First-principles data

Compound & Space group & System & Theory & Remark & net magnetization [μ_B/atom] & expt. \\
\hline
MnS & R-3m & -0.8% uniaxial strain along [0001] & PBE & - & 0.00 & - \\
FeTe & No. 194 & - & RPBE & not the ground state & 0.00 & - \\
MnMgSb₂ & No. 129 & - & r2SCAN & - & 0.00 & - \\
PbFe2SnO6 & R3 & -1.6% uniaxial strain along [0001] & PBE+U & - & 0.00 & - \\
CoSeO₃F & No. 14 & - & r2SCAN & - & 0.00 & - \\
WCoGe & P-62m & - & PBEsol & - & 0.28 & - \\
inverse Heusler AlCoMn₂ & - & (001) biaxial strain, ε = +2.4% & PBE0 & doubtful & 0.50 & AlCoMn2 (F-43m): net moment 0.482 μB/atom (on a polycrystal) \\
Cr₂CoO₄ & No. 216 & (111) biaxial strain, ε = -2.25% & PBEsol & - & 0.85 & Cr2CoO4 (Fd-3m): net moment 0.0114 μB/atom (the net moment of a conical spiral, on a single crystal) \\
VSe₂ & No. 205 & pressure: 3 GPa & WC & - & 0.92 & - \\
Mo6Co7 & R-3m & +1.6% biaxial strain in the (0001) plane, other dimensions held & WC & - & 0.15 & - \\
TiFeBiPbO₆ & No. 44 & (001) biaxial strain, ε = +2% & r2SCAN & - & 0.50 & - \\
TiHfN₂ & No. 187 & (10-10) biaxial strain, ε = -1% & PBEsol & - & 0.15 & - \\